Calculated properties

| Crystal | Symmetry | Case | Method | Remark | Result | experiment |
|---|---|---|---|---|---|---|
| Sr2Fe2BiPN | Cm, No. 8 | - | HSE06 | - | magnetic moment 0.03 μB/atom | - |
| GeH3F2NOS | P-1 | at 0.5 GPa | rVV10 | - | calculated energy band gap 4.67 eV | - |
| MoWGe4 | Cmmm, No. 65 | - | PBEsol | - | density of states N(E) averaged over approximately E_F ± 0.2 eV 0.267 states/eV per atom | - |
| Cd3Mg2S4Se | Imm2, No. 44 | - | PET-MAD-S 1.6 (machine-learned potential) | without LO-TO splitting | highest Γ-point phonon frequency 312 cm-1 | - |
| VFe8 | I4/mmm | -0.75% biaxial strain in the (001) plane | MACE-MPA-0 (machine-learned potential) | - | V/N 11.9 Å3/atom | - |
| MnCoGe | I4mm, No. 107 | - | WC | - | density of states N(E) averaged over approximately E_F ± 0.2 eV 0.747 states/eV per atom; average band velocity magnitude at E_F 2.762 10⁵ m/s; DOS spin polarization near E_F -14.02 %; maximum local spin moment 2.058 μB | MnCoGe (hexagonal Ni2In-type, P63/mmc): ordered moment = 2.4 μB (for Mn, NMR) |
| Cu7Si2 | P-3m1, No. 164 | - | r²SCAN | - | reflectivity at 589 nm 41.89 %; index of refraction at 589 nm 2.175; optical extinction coefficient at a wavelength of 589 nm 2.211; optical extinction coefficient at a wavelength of 193 nm 1.953 | - |
| Cd4ZnSe5 | I-4, No. 82 | (001) plane strained biaxially by -2.4% | Stillinger-Weber (force field) | - | E_strained − E_unstrained 9.437 meV/atom; direction-averaged in-plane stress σ_ip (positive for tension) -2.406 GPa | - |
| Hf2N2O | I4/mmm | - | PBEsol+U | - | V/N 17.1 Å3/atom | - |
| Co3Pd | P63/mmc, No. 194 | alternating spin-up and spin-down (0001) planes | PBEsol | - | density of states N(E) averaged over approximately E_F ± 0.2 eV 1.950 states/eV per atom; maximum local spin moment 1.475 μB; energy difference ΔE relative to the calculation started from ferromagnetic (FM) order 315.5 meV per Co atom | - |
| MoWSi4 | P4/nmm, No. 129 | (001) plane strained biaxially by +1% | HSE06 | - | calculated energy band gap 0.00 eV | - |
| SnSi3O8 | C2, No. 5 | (001) plane strained biaxially by +1.5% | PBEsol | - | electron effective mass 0.77 m₀ | - |
| Ba2AgGa2O6 | C2/m, No. 12 | - | PBEsol | - | density of states N(E) averaged over approximately E_F ± 0.4 eV 0.186 states/eV per atom | - |
| C4H12Cl2CoN20 | P4nc, No. 104 | at 4 GPa | r²SCAN+rVV10 | - | maximum local spin moment 0.885 μB | - |
| FeIr3 | Pm-3m | on the lattice of UIr3 | PBEsol | - | density of states N(E) averaged over approximately E_F ± 0.2 eV 1.193 states/eV per atom; average band velocity magnitude at E_F 3.015 10⁵ m/s; DOS spin polarization near E_F 29.15 %; Hill-averaged shear modulus G_H 92.20 GPa; Hill-averaged Young's modulus 221.2 GPa; stiffness matrix element C11 217.3 GPa | - |
| Zr4NiIn | P4/mcc | at 6 GPa | WC+SOC | - | calculated energy band gap 0.00 eV | - |
| Mn2FeCoP4 | I-4, No. 82 | - | WC | - | magnetic moment 0.28 μB/atom | - |
| In4BAs3Sb2 | Cm, No. 8 | - | PBEsol | - | calculated energy band gap 0.00 eV | - |
| Fe4As3PSe4 | P-1, No. 2 | P-1 ordering, 40% unlike pairs | PBEsol | - | enthalpy of formation -0.44 eV/atom | - |
| In2TiS3 | P21/m | on the lattice of In2TiSe3 | HSE06 | - | calculated direct band gap 0.521 eV | - |
| BaSrNi2Rh4In8 | P2/m | - | PBEsol | - | V/N 21.2 Å3/atom | - |
| Pt2Ni3B2 | C2/m, No. 12 | - | LDA | - | calculated energy band gap 0.00 eV | - |
| Rb2KCu3Bi2 | R-3m | on the lattice of Rb2KCu3Sb2 | HSE06 | - | average nearest-neighbour interatomic distance 3.043 angstrom; mean bond length between the Bi site and its 3 nearest neighbours 2.605 angstrom | - |
| baddeleyite titanium dioxide | - | - | PET-OMat-S (machine-learned potential) | - | V/N 10.0 Å3/atom | volume = 8.68 Å³/atom (diffraction) |